| Crystal | Space group | Case | Theory | Remark | Result | expt. |
|---|---|---|---|---|---|---|
| δ-Al<sub>3</sub>Ni<sub>2</sub> | No. 164 | neutral Al vacancy (V<sub>Al</sub>) (6-fold site), 30 atoms per supercell | SCAN | - | electronic DOS in a window of about ±0.4 eV centered on the Fermi energy 0.336 states/eV per atom | - |
| ordered Sn<sub>0.25</sub>Si<sub>0.25</sub>Ge<sub>0.5</sub>(0 1 0) | No. 42 | hydrogen-terminated film, 9.9 Å thick | PBE+D3 | - | E<sub>vac</sub> − E<sub>VBM</sub> 4.55 eV | - |
| HfTiO4 | P21/m | neutral Hf vacancy, 24-atom cell, from the pure elements | PBE+rVV10L | doubtful: it includes the strain energy of another functional's geometry | formation energy E<sub>f</sub> 16.89 eV | - |
| ferrous selenide | No. 129 | two-dimensional (2D) nanosheet, 3 layers thick | rev-vdW-DF2 | doubtful | average nearest-neighbour interatomic distance 2.299 Å; thickness excluding van der Waals radii 13.82 Å; mean layer spacing 5.502 Å | - |
| LiB<sub>4</sub>Ge | No. 47 | In at the Li position (In<sub>Li</sub>), 1 of 4 replaced | PET-OMat-S (machine-learned potential) | - | substitution energy E<sub>sub</sub> 1.85 eV | - |
| ScGe<sub>2</sub>SbTe<sub>5</sub> | No. 156 | neutral O interstitial defect (O<sub>i</sub>), 36 atoms per supercell, pure elements as reference | r2SCAN+rVV10 | doubtful: it includes the strain energy of another functional's geometry | formation energy E<sub>f</sub> -2.07 eV | - |
| nickel monogermanide | - | (100)-oriented film, with a thickness of about 8 Å | r²SCAN | - | work function φ 4.75 eV | - |
| Ga2SeS | P63mc | sheet, 3 layers | GLLB-SC | - | directional harmonic mean hole mass ⟨1/m<sub>h</sub>*⟩⁻¹ 4.835 m_0 | - |
| InGa<sub>2</sub>AlO<sub>6</sub> | No. 146 | Zn at the In position (Zn<sub>In</sub>), 1 of 4 replaced | DFT-LDA | - | lattice parameter a 5.013 Å; c-axis length 13.46 Å; average distance from the dopant site to its 6 nearest neighbors 2.104 Å; volumetric strain based on volume per atom -1.081 % | - |
| SnS | Pnma | - | GGA-PBE | - | calculated electronic band gap 0.64 eV | band gap = 1.05 eV (alpha-SnS, orthorhombic Pnma) |
| AlIn<sub>2</sub>GaTe<sub>4</sub> | No. 23 | - | r²SCAN | - | formation energy -0.22 eV atom⁻¹ | - |
| FeTi<sub>2</sub>S<sub>4</sub> | No. 12 | - | GGA-PBEsol | - | electronic DOS in a window of about ±0.2 eV centered on the Fermi energy 0.515 states/eV per atom | - |
| InGaBi2 | P3m1 | (11-20) surface, 9.2 Å film | GGA-PBEsol | - | calculated electronic band gap 0.49 eV | - |
| YSc<sub>4</sub>N<sub>5</sub> | No. 166 | O at the N position (O<sub>N</sub>) (site 1 of 3), 1 of 15 replaced | GGA-PBEsol | - | substitution energy E<sub>sub</sub> -3.25 eV | - |
| CuPt-ordered In2PAs | R3m | (11-20) surface, 4.2 Å film | r²SCAN | - | E<sub>vac</sub> − E<sub>VBM</sub> 5.47 eV | - |
| InTe | I4/mcm | (101) surface, 8.1 Å film | GGA-PBE | doubtful: it includes the strain energy of another functional's geometry | specific surface energy 0.33 J/m2 | - |
| B1 rubidium fluoride(0 0 1) | - | 11.2 Å thick | HSE06@PBE | - | EA 0.67 eV | - |
| GeSc<sub>2</sub>SeTe<sub>3</sub>(1 0 0) | No. 44 | 11.4 Å thick | GGA-PBEsol | - | E<sub>vac</sub> − E<sub>VBM</sub> 4.74 eV | - |
| ordered NiGe<sub>0.5</sub>Si<sub>0.5</sub>(0 0 1) | No. 11 | 11.5 Å thick | GGA-PBE | - | specific surface energy 1.35 J/m2 | - |
| rhombohedral boron nitride | - | two-dimensional (2D) nanosheet, 2 layers thick | r²SCAN | doubtful | EA 0.93 eV | BN (cubic, F-43m): electron affinity = -0.3 eV |
| Fe<sub>3</sub>C<sub>2</sub> | No. 139 | - | GGA-PBEsol | doubtful: it includes the strain energy of another functional's geometry | formation energy 0.29 eV atom⁻¹ | - |
| PbSnS<sub>2</sub>(10-10) | No. 166 | 4.8 Å thick | GGA-PBEsol | - | E<sub>vac</sub> − E<sub>VBM</sub> 4.96 eV | - |
| magnesia | - | (001)-oriented film, roughly 8 Å in thickness, outermost O sites occupied by Te | PBE+D3(BJ) | - | electronic DOS in a window of about ±0.2 eV centered on the Fermi energy 0.299 states/eV per atom | - |
| ordered Sc<sub>2</sub>Se<sub>0.5</sub>S<sub>2.5</sub> | - | neutral S vacancy (V<sub>S</sub>) (site 1 of 5) in a sheet, 30 atoms per supercell | optB88-vdW | doubtful | E<sub>vac</sub> − E<sub>VBM</sub> 5.48 eV | - |
| Zn5S3Se2 | I-4m2 | Bi substituting for Zn (next to 4 S), 1 in 25 | PBEsol+D3(BJ) | doubtful: the moment doesn't fit the electron count, so bands are partly filled on this k-mesh | calculated widest band gap in the vicinity of the Fermi level 1.716 eV; calculated energy separation between the highest filled and lowest empty states 0.000 eV | - |
| zinc-blende SiGe | F-43m | (110) surface, 21.8 Å film, hydrogen-capped | HSE06@PBE | - | E<sub>vac</sub> − E<sub>VBM</sub> 4.74 eV | - |
| LaPrZn<sub>6</sub>Si<sub>4</sub> | No. 191 | - | PET-OMat-S (machine-learned potential) | - | polycrystalline shear modulus in the Voigt-Reuss-Hill approximation 29.07 GPa; Hill-averaged Young's modulus 77.45 GPa; elastic stiffness c11 115.5 GPa; elastic stiffness c12 54.32 GPa; elastic stiffness c13 53.41 GPa; elastic stiffness c33 141.2 GPa | - |
| SnGe | Pmma | - | GGA-PBE | - | mean atomic volume 30.0 Å3/atom | - |
| ordered W<sub>0.5</sub>Mo<sub>0.5</sub>Te<sub>2</sub> | No. 51 | - | rev-vdW-DF2 | - | calculated smallest direct gap 0.823 eV | - |
| La2AuAgSb4 | P-4m2 | Cu substituting for Ag, 1 in 4 | GGA-PBEsol | - | electronic DOS in a window of about ±0.4 eV centered on the Fermi energy 0.289 states/eV per atom | - |
| Y2HfZrO7 | Imma | - | SevenNet-l3i5 (machine-learned potential) | - | v<sub>t</sub> (polycrystal) 3.741 km/s; θ<sub>D</sub> from the mean sound velocity 522.2 K | - |
| ZrMoSe<sub>2</sub>Te<sub>2</sub> | No. 6 | two-dimensional (2D) nanosheet, 2 layers thick | r2SCAN+rVV10 | - | average nearest-neighbour interatomic distance 2.664 Å; thickness excluding van der Waals radii 11.27 Å; mean layer spacing 7.221 Å | - |